First-principles data

GeCdSeTe in P-6m2, No. 187 / rev-vdW-DF2 / volume: 31.7 Å³/atom
MgZnO2 in P-4m2, -1% biaxial strain in the (001) plane / LDA / energy relative to the unstrained cell: 0.773 meV/atom / mean in-plane stress, positive in tension: -1.064 GPa
ordered Al0.5Ga0.5P0.5As0.25Sb0.25 in Cm, No. 8 / PBEsol / volume: 22.9 Å³/atom
HfSnCl8 in P2, No. 3, lattice fixed to that of HfTiCl8 / PBE+D3(BJ) / mean distance to the nearest neighbour: 2.382 Å / mean distance from the Sn site to its 6 nearest neighbours: 2.491 Å
cubic CeO2, biaxial ε∥ = +1%, (111) plane / LDA (remark: doubtful) / hole mass (harmonic mean over directions): 1.355 m_e
hexagonal CdSe, lattice fixed to that of CdS / PBE / mean distance to the nearest neighbour: 2.568 Å / mean distance from the Se site to its 4 nearest neighbours: 2.569 Å
wurtzite BP in P63mc / PBEsol / formation energy: -0.43 eV/atom; vs experiment: BP (F-43m): formation enthalpy = -115.5 kJ/mol, or -0.5984 eV/atom (298 K, fluorine combustion calorimetry)
NbRuN2 in P-6, No. 174, under 3 GPa / PBEsol / lattice constant a: 5.097 Å / lattice constant c: 5.694 Å / density: 8.633 g/cm³ / mean distance to the nearest neighbour: 2.007 Å / shortest distance from Nb to its first shell of neighbours: 2.122 Å / longest distance from Nb to its first shell of neighbours: 2.148 Å
ordered AlAs0.25P0.75 in P-43m, No. 215, biaxial ε∥ = -0.75%, (111) plane / GFN1-xTB (tight binding) (remark: without LO-TO splitting) / highest zone-center phonon frequency: 389 cm-1
HfSSe, freestanding sheet / PET-MAD-S 1.6+D3(BJ) (machine-learned potential) / formation energy: -1.64 eV/atom
In2S3 in R-3c, +2% biaxial strain in the (10-10) plane, other dimensions held / rev-vdW-DF2 / energy relative to the unstrained cell: 8.410 meV/atom / mean in-plane stress, positive in tension: 2.799 GPa
B2 NiAl in Pm-3m / PBE / elastic constant C44: 118.0 GPa / Poisson's ratio (Hill average): 0.304 / longitudinal speed of sound in a polycrystal: 6.601 km/s / transverse speed of sound in a polycrystal: 3.503 km/s / elastic Debye temperature: 507.8 K; vs experiment: C44 = 113 GPa (β2 (CsCl type), single crystal, 298 K), Poisson's ratio = 0.318 (ultrasonic pulse-echo)